formula & symmetry & system & method & atomic volume [Å³ per atom] & experimental value \\
\hline
CsAgLaBrCl4 & #46 & - & r²SCAN+rVV10 & 28.6 & - \\
Cs2HgGeF6 & #225 & - & DFT-r2SCAN & 21.4 & - \\
Na5AlO4 & #59 & - & DFT-PBE & 14.1 & Na5AlO4 (Pbca): volume = 13.29 Å³/atom (diffraction) \\
BaHgSe2 & #36 & - & r²SCAN+rVV10 & 31.6 & BaHgSe2 (Pmc21): volume = 30.76 Å³/atom (153 K, diffraction) \\
OsIr2PtSi4 & #6 & ISPIN = 1 & DFT-r2SCAN & 14.2 & - \\
Cu2CoSnSe4 & #121 & - & DFT-PBE & 23.1 & volume = 22.72 Å³/atom (diffraction) \\
Ti5Co8Be3 & #221 & - & DFT-r2SCAN & 11.4 & - \\
Be2(H2PO2)3(OH) & #5 & - & DFT-PBE & 17.4 & - \\
LuAlO3 & #161 & - & DFT-PBE & 10.4 & - \\
KNaB2O4 & Pmn21 & - & DFT-HSE06 & 13.9 & - \\
CsCuF6 & R-3m & - & DFT-r2SCAN & 16.9 & - \\
BiTeCl & #186 & - & HSE06+D3 & 31.2 & - \\
PdPS & C2/c & - & DFT-r2SCAN & 18.8 & - \\
AlMoO3 & #194 & - & r²SCAN+U & 10.6 & - \\
Cs2KAg3Sb2 & R-3m & - & DFT-r2SCAN & 36.6 & - \\
SrGd2Fe2O7 & #36 & - & r²SCAN+U & 12.5 & - \\
KCoMnF7 & P-1 & - & r²SCAN+U & 13.5 & - \\
BaRuSn4 & #140 & - & DFT-r2SCAN & 28.6 & - \\
CsAgSm2Te4 & #63 & ISPIN = 1 & DFT-PBE & 36.2 & - \\
BiFeO3 & #13 & - & DFT-r2SCAN & 17.0 & BiFeO3 (R3c): volume = 12.40 Å³/atom (10 K, diffraction) \\
Li4NpZrN4 & #164 & - & DFT-r2SCAN & 10.9 & - \\
Fe8Si3O16 & Pm & - & DFT-HSE06 & 10.2 & - \\
ZrVSi & #129 & - & DFT-r2SCAN & 16.3 & volume = 16.41 Å³/atom (diffraction) \\
6R-CaSi2 & #166 & - & DFT-r2SCAN & 21.9 & CaSi2 (P-3m1): volume = 22.25 Å³/atom (diffraction) \\